crystal; symmetry; system; functional; remark; result; measured
AlSrGe; P-6m2, No. 187; on the lattice of BaAlGe; r2SCAN meta-GGA; doubtful: the smearing may have much effect on the result; lowest optical phonon at the zone centre (negative if imaginary) -41.74 cm⁻¹; -
lithium tantalate; Pnma, No. 62; -; HSE06@PBE; -; calculated band gap 4.5 eV; LiTaO3 (R3c): band gap = 4.7 eV
Ti₂N₂O; Cmc2₁, No. 36; -; MACE-MPA-0 (machine-learned potential); -; "shear modulus (Hill average) 25.72 GPa; Young's modulus (Hill average) 68.76 GPa; Poisson's ratio (Hill average) 0.336; longitudinal speed of sound in a polycrystal 6.157 km/s; transverse speed of sound in a polycrystal 3.057 km/s; elastic Debye temperature 398.3 K"; -
LiY₆In; P-6m2, No. 187; -; vdW-DF2; -; volume 31 Å³/atom; -
Al3NP2; P3m1; -; PET-OMat-S (machine-learned potential); -; "elastic constant C44 43.00 GPa; Poisson's ratio (Hill average) 0.294; Vickers hardness (empirical estimate) 6.853 GPa; longitudinal speed of sound in a polycrystal 7.849 km/s; transverse speed of sound in a polycrystal 4.238 km/s; elastic Debye temperature 545.7 K"; -
HfNbNi2; P4/mmm; -; GGA-PBEsol; doubtful; longest distance from Ni to its first shell of neighbours 3.223 Å; -
TaAlN₂O; Fmmm, No. 69; -; SCAN; doubtful; density of states within about 0.2 eV of the Fermi level 0.018 states/eV per atom; -
Ga₆Sb₅As; P3m1, No. 156; -; MACE-MPA-0 (machine-learned potential); without LO-TO splitting; top optical phonon 227 cm-1; -
Pt₂MoSi₃; Pmc2₁, No. 26; +3% uniaxial strain along [100]; GGA-PBEsol; -; volume 15 Å³/atom; unstrained Pt2MoSi3 (Pmc21): volume = 14.57 Å³/atom (293 K, diffraction)
lithium orthovanadate; Pmn2₁, No. 31; -; GGA-PBEsol; -; "density 2.695 g/cm³; mean distance to the nearest neighbour 1.801 Å; lattice constant a 6.282 Å; lattice constant b 5.414 Å; lattice constant c 4.918 Å; mean distance from the V site to its 4 nearest neighbours 1.713 Å"; a = 6.326, b = 5.446, c = 4.947 Å (diffraction, on the paper's own axes)
In2Ga3AlP6; Cm; -; GGA-PBE; -; volume 23 Å³/atom; -
CuLiIBr; R3m, No. 160; -; DFT-LDA; -; mean electron mass 0.22 m_e; -
lead sulfate; -; nanosheet; PW91; -; ionization energy 6.8 eV; -
PbSb; P-6m2, No. 187; -; DFT-LDA; -; density of states within about 0.2 eV of the Fermi level 0.555 states/eV per atom; -
2H-silver; -; +1.5% biaxial strain in the (0001) plane, other dimensions held; SCC-DFTB (tight binding); without LO-TO splitting; top optical phonon 103 cm-1; -
SnHgSiO; R3m, No. 160; -; r²SCAN+D3(BJ); -; density of states within about 0.2 eV of the Fermi level 0.121 states/eV per atom; -
copper indium diselenide; P-4m2, No. 115; -; r2SCAN meta-GGA; -; volume 25 Å³/atom; CuInSe2 (I-42d): volume = 24.30 Å³/atom (293 K, diffraction)
rock-salt lanthanum arsenide; Fm-3m, No. 225; +0.5% uniaxial strain along [110]; optB88-vdW; without LO-TO splitting; top optical phonon 131 cm-1; -
CrTa₃C₂; P6₃/mmc, No. 194; -; GGA-PBEsol; -; energy of formation -0.3 eV/atom; -
Fe₂EuPAs; I4mm, No. 107; -1.6% uniaxial strain along [100]; GGA-PBE; -; volume 16 Å³/atom; -
ordered Cd₀.₄Zn₀.₆Se₀.₂Te₀.₈; R3m, No. 160; at 1.5 GPa; r2SCAN meta-GGA; -; calculated band gap 1.1 eV; -
ordered Zn₀.₅Hg₀.₅I₂; P-4m2, No. 115; -; PET-OMat-S+D3(BJ) (machine-learned potential); -; bulk modulus 15 GPa; -
TaZr₂; P3m1, No. 156; -; EAM (force field); -; bulk modulus 130 GPa; -
Zr₃SiO₈; P2/m, No. 10; -; GGA-PBEsol; -; volume 11 Å³/atom; -
hcp iridium; -; at 10 GPa; r2SCAN meta-GGA; -; density of states within about 0.2 eV of the Fermi level 1.103 states/eV per atom; -
ordered Ge₀.₂Si₀.₈C; I-4m2, No. 119; on the lattice of SnSi4C5; GGA-PBEsol; -; hole mass (harmonic mean over directions) 0.454 m_e; -
wurtzite indium antimonide; P6₃mc, No. 186; -; GGA-PBEsol; doubtful; "shear modulus (Hill average) 18.43 GPa; Young's modulus (Hill average) 48.35 GPa; elastic constant C11 68.23 GPa; elastic constant C12 36.08 GPa; elastic constant C13 22.79 GPa; elastic constant C33 86.05 GPa"; "InSb (F-43m): shear modulus = 22.1 GPa (isotropic average of measured elastic constants); InSb (zincblende, F-43m): Young's modulus = 61.9 GPa (isotropic polycrystal average)"
SnTiS₄; P3m1, No. 156; -2.25% uniaxial strain along [11-20], other dimensions held; PBE+D3(BJ); -; calculated smallest direct gap 0.426 eV; -
ordered Hg₀.₅Zn₀.₅S₀.₅Te₀.₅; P3m1, No. 156; -; PET-OMAD-S+D3(BJ) (machine-learned potential); -; "shear modulus (Hill average) 11.59 GPa; Young's modulus (Hill average) 32.38 GPa; elastic constant C11 58.66 GPa; elastic constant C12 47.09 GPa; elastic constant C13 38.51 GPa; elastic constant C33 116.7 GPa"; -
CoRh; Imma, No. 74; -; GGA-PBEsol; -; "density of states within about 0.4 eV of the Fermi level 1.484 states/eV per atom; spin polarisation near the Fermi level -21.79 %; largest spin moment on one atom 1.841 μB"; -
Al₅Cu₃Ru₂; P4/mmm, No. 123; -; SevenNet-l3i5 (machine-learned potential); -; elastic constant C44 48.53 GPa; -
HfSi₃O₈; C222, No. 21; -; r2SCAN meta-GGA; -; calculated smallest direct gap 5.660 eV; -